Computed values

| crystal | space group | case | method | calculated band gap [eV] | experiment |
|---|---|---|---|---|---|
| CrI$_{2}$ (chromium diiodide) | P2$_{1}$ | - | HSE | 2.27 | - |
| ordered Sr$_{0.5}$Ca$_{0.5}$AlO$_{3}$ | P4/mmm | - | SCAN | 0.00 | - |
| ordered Hf$_{0.25}$Zr$_{0.25}$Ti$_{0.5}$O$_{2}$ | C2/m | - | vdW-DF2 | 2.18 | - |
| ScCu$_{2}$InO$_{4}$ | P-3m1 | +2% [1-100] uniaxial strain | GGA-PBE | 0.60 | - |
| ScGe$_{2}$SbTe$_{5}$ | P3m1 | - | HSE | 0.65 | - |
| ZrSnSe$_{4}$ | P-4m2 | - | HSEsol | 0.00 | - |
| GaAlO$_{3}$ | Cm | (001) in-plane biaxial strain of +1% | optB88-vdW | 3.17 | GaAlO3 (alloy, R-3c): band gap 6.45 eV (film, XPS energy-loss onset) |
| CdP$_{4}$ (cadmium tetraphosphide) | P4$_{1}$2$_{1}$2 | - | PBE+U | 1.15 | CdP4 (monoclinic, P21/c): band gap 1.15 eV (polycrystal, thermal gap from electrical measurements, resistivity and Hall constant) |